How well do first-principles methods describe BaCl2 (Pnma)?

Volume. Experiment gives 29.24 Å³/atom (diffraction). Calculations give 28.21 Å³/atom with PBEsol, 27.28 Å³/atom with PBEsol+D3(BJ), 26.9 Å³/atom with LDA, 29.45 Å³/atom with PET-OMat-S+D3(BJ) (machine-learned potential), 28.4 Å³/atom with PET-OMAD-S (machine-learned potential), 29.65 Å³/atom with r2SCAN, 27.24 Å³/atom with PET-OMAD-S+D3(BJ) (machine-learned potential) and 30.93 Å³/atom with MACE-MPA-0 (machine-learned potential).

Density. Experiment gives 3.856 g/cm³ (listed as specific gravity) and 3.9 g/cm³ (298 K). Calculations give 4.284 g/cm³ with LDA and 4.085 g/cm³ with PBEsol.

Static dielectric constant. Measurements give 11.4 (293 K, anhydrous, at 60 MHz), 9.81 (298 K) and 11 (anhydrous). Calculations give 10.45 with PBEsol, 9.227 with LDA and 9.75 with r2SCAN.

Formation energy. Experiment gives -855 kJ/mol, or -2.954 eV/atom (formation enthalpy, 298 K), -858.6 kJ/mol, or -2.966 eV/atom (formation enthalpy, α, 298.15 K, solution calorimetry), -860.1 kJ/mol, or -2.971 eV/atom (formation enthalpy, 298.15 K) and -205.6 kcal/mol, or -2.972 eV/atom (formation enthalpy, 298 K). Calculations give -2.823 eV/atom with LDA and -2.604 eV/atom with PET-OMAD-S (machine-learned potential).